Simulation summary

formula	space group	case	experimental value	theory	remark	result
As1 Ga2 N4 Sb3	R3m, No. 160	using the In3Ga2N4As cell parameters	-	HSE12s	-	computed electronic band gap 0.00 eV
Al2 As1 B1 P2	P3m1, No. 156	-	-	LDA	-	incompressibility 98 GPa
Al2 B1 N4 Sc1	Pm, No. 6	-	-	r²SCAN	-	mean atomic volume 10.2 Å^3/atom
Bi2 Cs2 O5	P1, No. 1	uniaxial strain ε = -2.25% along [100]	-	MACE-MPA-0+D3(BJ) (machine-learned potential)	-	mean atomic volume 22.5 Å^3/atom
calcium titanium trioxide	Imma, No. 74	-	CaTiO3 (Pnma): volume 11.18 Å³/atom (diffraction)	rigid-ion Morse (force field)	-	mean atomic volume 11.3 Å^3/atom
Cd1 P2 Pb1	I-42d, No. 122	-	-	BEEF-vdW	-	wavenumber of the lowest-lying optical phonon at the Brillouin zone centre (negative if imaginary) 46.65 cm^-1
AgBi3S6	P-1	-0.8% uniaxial strain along [010]	-	r²SCAN	-	energy difference ΔE with respect to the unstrained lattice 0.347 meV per atom; σ (uniaxial, tension positive) -0.513 GPa
antimony sesquioxide	P-1, No. 2	-	Sb2O3 (Pccn): optical gap 3.32 eV (taking the transition as direct, at an unstated temperature, by diffuse reflectance, on a powder)	HSE06+D3(BJ)	-	computed minimum direct energy gap 4.246 eV
Ir1 Li1 S1 Se1	R3m, No. 160	-	-	GGA-PBEsol	-	computed electronic band gap 0.61 eV
monoclinic digallium trisulfide	Cc, No. 9	-	band gap 3.2 eV	HSE	-	computed electronic band gap 2.95 eV
Cu2 K2 S4 Th1	C2/m, No. 12	external pressure of 4.5 GPa	-	PET-OMat-S+D3(BJ) (machine-learned potential)	-	mean atomic volume 20.4 Å^3/atom
aluminum orthoniobate	Cmmm, No. 65	uniaxial strain ε = +3% along [100]	-	r²SCAN	-	computed electronic band gap 1.73 eV
Al1 B1 N2	Pmn21, No. 31	(001)-plane biaxial strain: -1.5%	-	r²SCAN	-	wavenumber of the lowest-lying optical phonon at the Brillouin zone centre (negative if imaginary) 285.6 cm^-1; average lattice thermal conductivity at 300 K 85.82 W m⁻¹ K⁻¹; isotropic average of the lattice thermal conductivity tensor at 300 K in the absence of isotopic disorder 88.00 W m⁻¹ K⁻¹
Hf1 Ni1 Ti1 W3	R3m, No. 160	-	-	GGA-PBEsol	-	mean atomic volume 16.2 Å^3/atom
ilmenite sodium metaniobate	-	(0001)-plane biaxial strain: -2%	unstrained NaNbO3 (Pbcm): band gap 3.48 eV	GLLB-SC	-	computed electronic band gap 6.87 eV
C1 Si3 Ti4	Pm-3m, No. 221	-	-	PET-MAD-S 1.6 (machine-learned potential)	-	Hill-averaged shear modulus GH 75.47 GPa; polycrystalline Young's modulus (Hill) 193.1 GPa; highest Gamma-point phonon wavenumber of the calculated cell 481.0 cm^-1; polycrystalline Poisson's ratio ν (Hill average) 0.279; polycrystalline P-wave velocity 7.787 km s⁻¹; transverse elastic wave velocity in the polycrystal 4.312 km s⁻¹
Ni6FeSb	Cmmm	-	-	r²SCAN	-	heat of formation -0.05 eV per atom
Pb3 S4 Sb2 Te2	R-3m, No. 166	-	-	r²SCAN+rVV10	-	wavenumber of the lowest-lying optical phonon at the Brillouin zone centre (negative if imaginary) 21.67 cm^-1
Au1 Ti1 Zn2	F-43m, No. 216	-	-	r²SCAN	-	DOS within ~0.2 eV of EF 0.467 states/eV per atom; mean Fermi velocity ⟨vF⟩ 4.272 10⁵ m/s; direction-averaged ωp 4.380 eV; (ρλ)_avg over directions 13.07 10⁻¹⁶ Ω m²
Ra1 Se1 Sr1 Te1	R3m, No. 160	-	-	HSE	-	computed electronic band gap 2.58 eV
Ba1 Cd1 Sb2 Sr1	Cm, No. 8	-	-	GGA-PBEsol	-	directionally averaged hole effective mass (harmonic mean) 0.219 m_0; Hill-averaged shear modulus GH 18.41 GPa; polycrystalline Young's modulus (Hill) 46.65 GPa; highest Gamma-point phonon wavenumber of the calculated cell 147.0 cm^-1; energy of mixing ΔE_mix (reference states: Ba2CdSb2 and Sr2CdSb2, both in space group Cmc21) 4.422 meV per atom; polycrystalline Poisson's ratio ν (Hill average) 0.267
Ag2 Ca1 Ge1 Si1	I4mm, No. 107	-	-	HSE	-	computed electronic band gap 0.00 eV
Cs2PbCl2At2	I4/mmm	+2% uniaxial strain along [110], other dimensions held	-	LDA	-	computed electronic band gap 1.84 eV
Y2Au2Al	Cmmm	-	-	PET-MAD-S 1.6 (machine-learned potential)	without LO-TO splitting	maximum zone-center phonon frequency (no LO-TO splitting) 291 cm^-1
Ge2 La1 Si1 Ti1	I-4m2, No. 119	-	-	SCAN	-	DOS within ~0.2 eV of EF 0.603 states/eV per atom
B1 In1 Ir1 Ni2	P4/mmm, No. 123	-	-	HSE	-	mean atomic volume 12.5 Å^3/atom
BaRuPb2O6	R-3	on the lattice of CaRuPb2O6	-	GGA-PBEsol	-	net magnetic moment μ 0.11 μ_B/atom
carborundum	I212121, No. 24	(001)-plane biaxial strain: -0.5%	unstrained SiC (R3m): volume 10.34 Å³/atom (diffraction)	r²SCAN	-	mean atomic volume 10.9 Å^3/atom
Ga7NP6	R3m	-	-	r²SCAN	-	heat of formation -0.42 eV per atom
Ag1 In1 P2 S1 Se5	P1, No. 1	-	-	HSE06+D3	-	density 4.737 g/cm³; average distance from each atom to its closest neighbor 2.263 Å; a-axis length 6.414 Å; b 6.443 Å; c lattice constant 7.239 Å; mean distance between the indium site and the 6 closest atoms 2.744 Å
tantalum(IV) selenide	R-3m, No. 166	uniaxial strain ε = -0.75% along [11-20]	-	HSE06+D3(BJ)	without LO-TO splitting	maximum zone-center phonon frequency (no LO-TO splitting) 291 cm^-1
Ga1 In1 N2	R3m, No. 160	-	In0.5Ga0.5N (alloy, wurtzite, P63mc): band gap 1.75 eV (film, 295 K, optical absorption)	HSE	-	computed minimum direct energy gap 1.184 eV